{"formula": "AgBP2S6", "case": "free-standing 2D crystal", "xc": "PBEsol", "computed smallest direct gap [eV]": 1.196}
{"formula": "InGa2Al3P6", "sg": "Cm", "xc": "PBE0@PBE", "computed smallest direct gap [eV]": 3.072}
{"formula": "GeSi2N4", "sg": "Pm, monoclinic", "case": "(100) biaxial strain, ε = +2.4%", "xc": "revPBE", "computed smallest direct gap [eV]": 3.487}
{"formula": "Li2CO3", "sg": "C2/m, monoclinic", "xc": "HSE06@PBE", "computed smallest direct gap [eV]": 6.641, "measured": "Li2CO3 (C2/c): optical gap = 7.5 eV (roughly, between 7.1 and 7.6 eV by the onset's assumed shape, at 295 K, by reflection electron energy loss spectroscopy)"}